When Cs2AgInBr6 (Fm-3m) is measured, a = 11 Å (cubic double perovskite, powder, XRD). PBEsol predicts that cubic double perovskite caesium silver indium bromide has an a-axis length of 10.91 Å, a ρ of 4.944 g cm⁻³, an average nearest-neighbour interatomic distance of 2.935 Å, a shortest bond length from Cs to its first coordination sphere of 3.859 Å and a maximum first-shell Cs–neighbour separation r_max of 3.859 Å.

PBEsol gives Ba2BiTaO6 (R-3, rhombohedral) (-1.6% biaxial strain parallel to (0001)) an a-axis length of 5.975 Å, a unit-cell parameter c of 14.86 Å, a ρ of 8.248 g cm⁻³, an average nearest-neighbour interatomic distance of 2.150 Å, a shortest bond length from Bi to its first coordination sphere of 2.318 Å and a maximum first-shell Bi–neighbour separation r_max of 2.318 Å.

PBE+D3(BJ) predicts that W3MoS8 (Imm2, orthorhombic) has an a-axis length of 3.153 Å, a b-axis lattice constant of 24.23 Å, a unit-cell parameter c of 5.461 Å, a ρ of 7.198 g cm⁻³, an average nearest-neighbour interatomic distance of 2.404 Å and a shortest bond length from S to its first coordination sphere of 2.399 Å.

When unstrained Sn (beta (white tin), I41/amd) is measured, a = 5.832, c = 3.182 Å (298 K, average of several determinations). When unstrained Sn (white, tetragonal, I41/amd) is measured, the density is 7.31 g/cm³ (298 K). PBE gives beta-Sn (I41/amd) (+1% biaxial strain in the (001) plane) an a-axis length of 5.991 Å, a unit-cell parameter c of 3.206 Å, a ρ of 6.851 g cm⁻³, an average nearest-neighbour interatomic distance of 3.101 Å, a shortest bond length from Sn to its first coordination sphere of 3.101 Å and a maximum first-shell Sn–neighbour separation r_max of 3.206 Å.